First-principles data

1. HfWZr2Si4 [Pm], -1% uniaxial strain parallel to [010]: DFT (PBEsol) maximum distance from Hf to its first-shell neighbors 2.861 angstrom, mean lateral strain ε_lat 0.344 %
2. SrMnSi2 [I4/mmm], at 8 GPa: MACE-MPA-0 (machine-learned potential) cell volume per atom 19 Å³/atom
3. EuVSe4 [I41/amd]: DFT (r2SCAN) (remark: doubtful: it includes the strain energy of another functional's geometry) E_form -1.1 eV/atom
4. Al2Ru [Fm-3m]: DFT (PBEsol) D(E) averaged from about 0.2 eV below to about 0.2 eV above EF 0.404 states/eV per atom, mean Fermi speed 7.804 10⁵ m/s, Hill shear modulus 42.03 GPa, Young's modulus (Voigt–Reuss–Hill average) 114.2 GPa, elastic tensor component C11 191.8 GPa, elastic tensor component C12 105.4 GPa
5. CsPbIBr2 [P4/mmm]: DFT (r2SCAN) theoretical Eg (direct) 1.784 eV
6. MnMoO3F2 [Cmcm]: DFT (r2SCAN) largest single-site spin moment (m_max) 4.580 Bohr magnetons
7. BaSrTi2O6 [P4/mmm], -0.5% uniaxial strain along [001]: DFT (PBEsol) mean lateral strain ε_lat 0.130 %
8. NbTaW2 [P4/mmm]: PW91 cell volume per atom 17 Å³/atom
9. B1 ZrN: DFT (LDA) D(E) averaged from about 0.2 eV below to about 0.2 eV above EF 0.318 states/eV per atom, mean Fermi speed 10.63 10⁵ m/s, Hill shear modulus 167.5 GPa, Young's modulus (Voigt–Reuss–Hill average) 420.5 GPa, elastic tensor component C11 626.1 GPa, elastic tensor component C12 115.9 GPa [lab value: shear modulus 159 GPa (NaCl type), Young's modulus 510 GPa (fcc), C11 471 GPa (rock salt), C12 88 GPa (295 K, neutron scattering)]
10. cassiterite (SnO2), (001) biaxial strain, ε = +2.4%: DFT (PBEsol) cell volume per atom 13 Å³/atom [lab value: unstrained SnO2 (P42/mnm): volume 11.92 Å³/atom (diffraction)]
11. Li2InPb [Fm-3m], (001) biaxial strain, ε = +3%: DFT (PBEsol) E_strained − E_unstrained 4.455 meV atom⁻¹, mean in-plane stress (negative in compression) 1.038 GPa
12. NbMo5N6 [C2/m], +1.5% uniaxial strain parallel to [001]: DFT (r2SCAN) unit-cell parameter a 12.45 angstrom, b-axis length 2.852 angstrom, length of lattice vector c 7.676 angstrom, density 8.889 g/cm³, mean nearest-neighbour (NN) spacing 2.167 angstrom, shortest Mo–X distance (X in the first shell) 2.153 angstrom
13. FePd [Pm-3m]: DFT (r2SCAN) (remark: not the ground state) D(E) averaged from about 0.2 eV below to about 0.2 eV above EF 1.085 states/eV per atom, mean Fermi speed 3.513 10⁵ m/s, spin polarization near the Fermi level -72.23 %, largest single-site spin moment (m_max) 3.362 Bohr magnetons, E − E(CuPt-type) 17.84 meV atom⁻¹ [lab value: FePd (CuAuI type, P4/mmm): ordered moment 2.85 μB (for Fe)]
14. MnHg2TeO6 [P-1]: PBE+U E_form -1.2 eV/atom
15. Ti3MoAl8 [Imm2], (001) biaxial strain, ε = +1.5%: DFT (PBEsol) D(E) averaged from about 0.4 eV below to about 0.4 eV above EF 0.579 states/eV per atom, E_strained − E_unstrained 4.613 meV atom⁻¹, mean in-plane stress (negative in compression) 3.094 GPa
16. NiCuAl [Pmmm]: MACE-MPA-0 (machine-learned potential) E_form 0.1 eV/atom